Crystal	Symmetry	Case	Method	Remark	Volume [Å³ per atom]	measured
Ga2MgTe4	No. 111	-	r2SCAN	-	32.5	-
In2PdBr4Cl2	No. 139	-0.5% uniaxial strain along [001]	LDA	-	25.1	-
K4Mg4As2BiSb	I4mm	-	HSE06	-	29.9	-
AgCaSb	No. 187	-	PBEsol	-	24.9	AgCaSb (Pnma): volume = 24.75 Å³/atom (diffraction)
Bi2ThLi2	No. 164	-	PBEsol	-	27.6	-
Pt2Ge3	No. 194	-	PBEsol	-	17.6	-
C3H6N8O	No. 14	at 1 GPa	rVV10	-	9.1	C3H6N8O (P21/c) at ambient pressure: volume = 9.62 Å³/atom (116 K, diffraction)
InB2Al4N7	No. 160	-	PET-MAD-S 1.6 (machine-learned potential)	-	9.8	-
Rh2SrO6	No. 162	-	r2SCAN	doubtful	13.8	-
Al4AgCaGe2	No. 166	-	BEEF-vdW	-	21.0	-
TaMn2S4	No. 12	-	SevenNet-0 (machine-learned potential)	-	15.7	-
KNdO2	R-3m	+1% biaxial strain in the (10-10) plane	r2SCAN	-	17.8	-
Sn5Ge4Si	Cm	-	PBEsol	-	28.2	-
In3Mg2	No. 166	-	PBEsol	-	23.4	-
MgCd2Hg2Se5	C2/m	-	PBEsol	-	22.4	-
PdSr3Ca	No. 107	-	HSE06	-	44.6	-
V3S4Se2	No. 156	-	rVV10	-	19.3	-
Ni3Si	Pm-3m	-	GFN1-xTB (tight binding)	-	12.7	-
ZnHgSi2O6	No. 156	-	MACE-MPA-0 (machine-learned potential)	-	11.0	-
PbNiFe2	No. 123	-	WC	-	14.2	-
Sn4CuPdNi2	No. 164	-	HSE06	-	18.1	-
Zn4Mg2Se5Te	No. 8	-1% biaxial strain in the (100) plane	r2SCAN	-	24.5	-
HfZr2N	Immm	-1.5% biaxial strain in the (001) plane	PBEsol	-	17.3	-
Zn4Sc3Si2	No. 189	-	PET-OMAD-S (machine-learned potential)	-	16.1	-